Simulation summary

## orthorhombic ZrIBr (space group No. 62)
r2SCAN+rVV10 results
mass per unit volume: 5.71 g/cc
energy relative to competing phases: -3 meV atom⁻¹
cohesive energy: 4.25 eV atom⁻¹

## orthorhombic NbMoSe$_{2}$I$_{2}$ (space group No. 44)
r2SCAN+rVV10 results
mass per unit volume: 6.52 g/cc
energy relative to competing phases: 6 meV atom⁻¹
cohesive energy: 4.26 eV atom⁻¹

## pyrite-type NiS$_{2}$
r2SCAN results
magnetic moment: 0.00 μ_B/atom

## TlLaMnO4 (space group P4/nmm)
r2SCAN results
formation enthalpy: -2.24 eV atom⁻¹

## tetragonal RbPt$_{2}$Te$_{2}$ (rubidium platinum telluride) (space group No. 139), nonmagnetic calculation
r2SCAN results
cell volume per atom: 27.9 Å³ per atom

## trigonal LiSc$_{4}$Sn$_{3}$ intermetallic (space group No. 162)
PBE results
mass per unit volume: 4.92 g/cc
cohesive energy: 4.04 eV atom⁻¹
density of states at the Fermi level: 0.58 per eV per atom

## tetragonal Mg$_{2}$Rh intermetallic (space group No. 139)
r2SCAN results
cell volume per atom: 16.9 Å³ per atom

## tetragonal Cs$_{2}$LiYBi$_{2}$ intermetallic (space group No. 115)
r2SCAN with spin-orbit coupling results
ΔE$_{valley}$ (VBM, r2SCAN): 355 meV

## tetragonal W$_{2}$Al intermetallic (space group No. 139)
PBE results
cell volume per atom: 15.8 Å³ per atom

## trigonal CsFeSiO$_{4}$ (space group No. 159)
r2SCAN+U results
calculated energy band gap: 3.37 eV

## rhombohedral Sr$_{2}$NCl (space group No. 166)
r2SCAN+rVV10 results
cell volume per atom: 22.7 Å³ per atom
experiment: volume 22.81 Å³/atom (diffraction)

## orthorhombic Ba$_{2}$NbO$_{3}$N (space group No. 63)
r2SCAN results
cell volume per atom: 16.3 Å³ per atom

## monoclinic Mg$_{3}$Br$_{4}$Cl$_{2}$ (space group No. 12)
r2SCAN+rVV10 results
formation enthalpy: -1.88 eV atom⁻¹

## rhombohedral Mo$_{3}$Se$_{3}$S (space group No. 148)
r2SCAN+rVV10 results
mass per unit volume: 6.28 g/cc
energy relative to competing phases: 71 meV atom⁻¹
cohesive energy: 4.80 eV atom⁻¹
density of states at the Fermi level: 0.70 per eV per atom

## Ba2TmTaO6 (space group Fm-3m)
PBE results
remark: 4f levels left out
calculated energy band gap: 3.50 eV

## rhombohedral Y$_{2}$AgF$_{7}$ (yttrium silver fluoride) (space group No. 166)
r2SCAN results
mass per unit volume: 4.76 g/cc
energy relative to competing phases: 64 meV atom⁻¹
cohesive energy: 5.49 eV atom⁻¹